Computed values

compound; space group; case; theory; remark; result; experimental value
In3GaTe2S2; P3m1; -0.75% biaxial strain in the (0001) plane; PBE+D3(BJ); -; "harmonic average of the effective mass of holes over crystal directions 0.467 m0; E_strained − E_unstrained 0.866 meV per atom; ⟨σ_∥⟩ (tension positive) -0.595 GPa"; -
Al6PAs3Sb2; Pmm2; +1.2% uniaxial strain along [010]; DFT-LDA; -; "distance from aluminum to the furthest atom in its first coordination sphere 2.613 Å; average Poisson strain -0.329 %"; -
ZrGeH2; Pmm2, orthorhombic; -; TPSS; -; density of states within about 0.4 eV of the Fermi energy 0.370 states/eV per atom; -
Co3Pt3Al2; Fmmm, orthorhombic; AFM, alternating (001) planes; GGA-PBEsol; -; volume 12.9 Å3/atom; -
NaCrWS4; P2/m, monoclinic; -; GGA-PBE; -; volume 20.0 Å3/atom; -
Ta4VC5; R-3m, rhombohedral; (0001) biaxial strain, ε = -1%; PET-OMat-S (machine-learned potential); -; volume 10.7 Å3/atom; -
Ge (germanium); P4_32_12, tetragonal; -; Tersoff (force field); -; volume 21.8 Å3/atom; volume = 20.45 Å³/atom (diffraction)
hcp metallic silver; -; (0001) biaxial strain, ε = -1%; revPBE+D3(BJ); doubtful; E_strained − E_unstrained 2.531 meV per atom; -
AlTaO4; C2/m; -1.2% biaxial strain in the (001) plane; GGA-PBEsol; doubtful; E_strained − E_unstrained 4.667 meV per atom; -
hexagonal YGaO3; P6_3cm, hexagonal; -; GGA-PBEsol; -; bulk modulus K 169 GPa; -
HgBrI; P-4m2, tetragonal; -; PBE+D3(BJ); -; volume 36.5 Å3/atom; -
MgSb2TiS6; R3, rhombohedral; -; PET-OMat-S (machine-learned potential); -; second-order elastic constant C44 16.66 GPa; -
half-Heusler PdMnSb; -; -; GGA-PBE; -; net spin moment 1.36 μ_B/atom; net moment = 1.32 μB/atom
FeNi3Zn3O8; R-3m, rhombohedral; -; PBE+U; -; maximum spin magnetic moment on a single atom 3.940 μB; -
tetragonal PbTiO3; P4mm; -1.6% uniaxial strain along [110]; GGA-PBE; -; harmonic average of the effective mass of holes over crystal directions 0.493 m0; -
YSc2N3; P-3m1; -; GGA-PBEsol; -; "lattice constant a 3.254 Å; c lattice constant 7.969 Å; mass per unit volume 5.019 g/cc; average nearest-neighbour interatomic distance 2.285 Å"; -